DFT results

Task: estimate the vdW-DF3-opt2 result for YAu2Si2 [I4/mmm] (remark: without LO-TO splitting).
Answer: highest Γ-point phonon frequency 484 cm^-1

As measured, unstrained SnS2 (4-layer polytype, P63mc) has a band gap of 2.22 eV (optical absorption).
Q: What does HISS+SOC give for 4H-SnS$_{2}$ (shear strain of +0.75% between the [1$\bar{1}$00] and [11$\bar{2}$0] directions)?
A: The calculated band-gap energy is 2.59 eV.

Task: estimate the PBEsol result for GeGa$_{2}$O$_{4}$ [No. 40] ((010) biaxial strain, ε$_{∥}$ = +2%, ε$_{⊥}$ = 0) (remark: without LO-TO splitting).
Answer: highest Γ-point phonon frequency 828 cm^-1

Task: estimate the r2SCAN result for SrV$_{2}$PdS$_{8}$ [No. 147] (remark: without LO-TO splitting).
Answer: highest Γ-point phonon frequency 531 cm^-1

Q: What does PET-OMAD-S (machine-learned potential) give for SrPbSSe [R3m]?
A: The Voigt–Reuss–Hill shear modulus is 26.29 GPa, the VRH-averaged elastic modulus E is 66.88 GPa, the single-crystal elastic constant C11 is 80.31 GPa, the single-crystal elastic constant C12 is 26.93 GPa, the single-crystal elastic constant C13 is 38.17 GPa and the single-crystal elastic constant C33 is 72.78 GPa.

Q: What does LDA give for SnPb$_{5}$Te$_{6}$ [No. 162]?
A: The cell volume per atom is 32.8 Å^3/atom.

Q: What does r2SCAN give for TaVMoRu [No. 99] ((100) in-plane biaxial strain of +0.5%)?
A: The calculated band-gap energy is 0.00 eV.

Task: estimate the HSE06 result for Ti$_{2}$VGe$_{6}$ [No. 21].
Answer: cell volume per atom 15.1 Å^3/atom

Task: estimate the HSE06 result for InAl$_{5}$AsSb$_{5}$ [No. 156].
Answer: calculated band-gap energy 1.19 eV

Task: estimate the r2SCAN result for YAlF6 [Fm-3m] (+1.5% biaxial strain in the (001) plane).
Answer: energy relative to the unstrained structure 5.723 meV/atom and average of the two in-plane principal stresses (tension taken as positive) 3.750 GPa

Q: What does PBEsol give for Nb$_{2}$Mn$_{3}$Sn [No. 166]?
A: The enthalpy of formation is -0.03 eV per atom.

Q: What does PBEsol give for YRhInGa4 [P4/mmm]?
A: The room-temperature resistivity is 14.2 uOhm cm.